hybrid DFT (HSE06) run on rhombohedral ordered Ga0.5Al0.5Sb (11-20) surface (No. 160), 8.8 Å slab finished: EA = 3.77 eV
DFT (PBE) run on tetragonal Ru-Al compound RuAl2 (No. 139) finished: a-axis lattice constant = 3.154 Å, c lattice constant = 8.475 Å
rSCAN run on 2H-SiC (No. 186), neutral C interstitial (C_i), C-rich environment, 36 atoms per supercell (remark: doubtful: it includes the strain energy of another functional's geometry) finished: ΔE_f = 6.52 eV
r2SCAN+D3(BJ) run on C14 HfAl2 (P63/mmc) finished: formation energy from the elements = -0.53 eV/atom
PBE+D3(BJ) run on trigonal Mo2S2SeTe (No. 156), Bi replacing Se (Bi_Se), sublattice concentration 1/4 (remark: doubtful) finished: c lattice constant = 12.51 Å
DFT (r2SCAN) run on orthorhombic cadmium zinc telluride Cd2ZnTe3 (100) surface (No. 44), 6.7 Å slab finished: EA = 3.49 eV
DFT (LDA) run on trigonal Th-Ir-Ga compound ThIrGa (No. 157), Ag replacing Ir (Ag_Ir) (next to 3 Ga and 6 Th), sublattice concentration 1/9 finished: mean density of states in a window of roughly ±0.4 eV centred on E_F = 0.620 states/eV per atom
hybrid DFT (HSE06) run on orthorhombic Si3Ge2Sn (100) surface (No. 44), H-capped slab of thickness 8.0 Å finished: ionization potential = 4.81 eV
DFT (r2SCAN) run on HgGeBr3Cl3, 2D sheet (remark: doubtful: it includes the strain energy of another functional's geometry) finished: alloy formation energy referenced to the corresponding HgGeCl6 and HgGeBr6 sheets = -8.421 meV per atom
hybrid DFT (HSE06) run on hexagonal barium silver arsenide BaAgAs (11-20) surface (No. 194), 6.8 Å slab finished: ionization potential = 3.91 eV
rVV10 run on FeOCl (Pmmn), sheet, 2 layers (remark: not the ground state) finished: average nearest-neighbor distance = 2.062 Å, thickness t measured between outermost atomic centres = 13.04 Å, average interlayer spacing = 7.806 Å
vdW-DF-cx run on monoclinic scandium aluminum nitride ScAl5N6 (010) surface (No. 12), 4.4 Å slab (remark: doubtful: it includes the strain energy of another functional's geometry) finished: E_surf = 4.05 J m⁻²
DFT (PBEsol) run on trigonal MgPb2SeTe2 (No. 156), Tl replacing Pb (Tl_Pb) (next to 6 Te), sublattice concentration 1/8 finished: energy of substitution = 0.54 eV
MACE-MPA-0 (machine-learned potential) run on orthorhombic tin titanium oxide SnTiO4 (No. 47) finished: G_VRH = 90.38 GPa, Hill-averaged Young's modulus = 233.6 GPa
MACE-MPA-0 (machine-learned potential) run on orthorhombic Al2In6SbAs7 (No. 38) finished: longitudinal wave speed c_L in a polycrystal = 4.093 km/s, speed of sound (shear waves, polycrystal) = 2.117 km/s, Θ_D (elastic) = 230.4 K
DFT (r2SCAN) run on GeBi2Te4, S replacing Te (S_Te) (next to 3 Bi) in a sheet, sublattice concentration 1/16 (remark: doubtful: it includes the strain energy of another functional's geometry) finished: energy of substitution = -0.12 eV
DFT (PBEsol) run on D022 VPd3 (I4/mmm) finished: a-axis lattice constant = 3.814 Å, c lattice constant = 7.703 Å; vs experiment: a = 3.847, c = 7.753 Å (diffraction)
DFT (LDA) run on ZrSiO4 (I41/amd), (110) surface, 9.3 Å film finished: ionization potential = 8.11 eV
PBE+D3(BJ) run on HfZrS3Se (P3m1), P substituting for S (site 1 of 3), 1 in 12 finished: calculated maximum bandgap in the neighbourhood of the Fermi energy = 0.354 eV, calculated E_LUMO − E_HOMO = 0.000 eV
DFT (r2SCAN) run on orthorhombic Nb2SiN (No. 38) finished: mass per unit volume = 6.710 g/cm3, average nearest-neighbor distance = 2.285 Å, a-axis lattice constant = 6.968 Å, unit-cell edge length b = 2.931 Å, c lattice constant = 16.57 Å, mean interatomic distance between silicon and its 6 nearest neighbouring atoms = 2.638 Å
DFT (PBE) run on tetragonal Na2SeO (No. 123), neutral vacant O site (Va_O), 32 atoms/cell (remark: doubtful: the average over energy may be far from the value at the Fermi level itself, and can even change the other way) finished: mean density of states in a window of roughly ±0.4 eV centred on E_F = 0.476 states/eV per atom
PET-MAD-S 1.6 (machine-learned potential) run on Sr2Pb2BiAs2Cl3 (Cm) finished: formation energy from the elements = -1.25 eV/atom
vdW-DF2 run on tetragonal lanthanum cobalt boride LaCo2B2 (100) surface (No. 139), 5.3 Å slab finished: mean density of states in a window of roughly ±0.2 eV centred on E_F = 0.685 states/eV per atom
DFT (r2SCAN) run on MgCu2-type SrAl2 (Fd-3m), neutral Sr-on-Al antisite, 48-atom cell finished: average outward relaxation of the first-neighbor shell around the defect = 0.223 Å, max. displacement of host atoms = 0.243 Å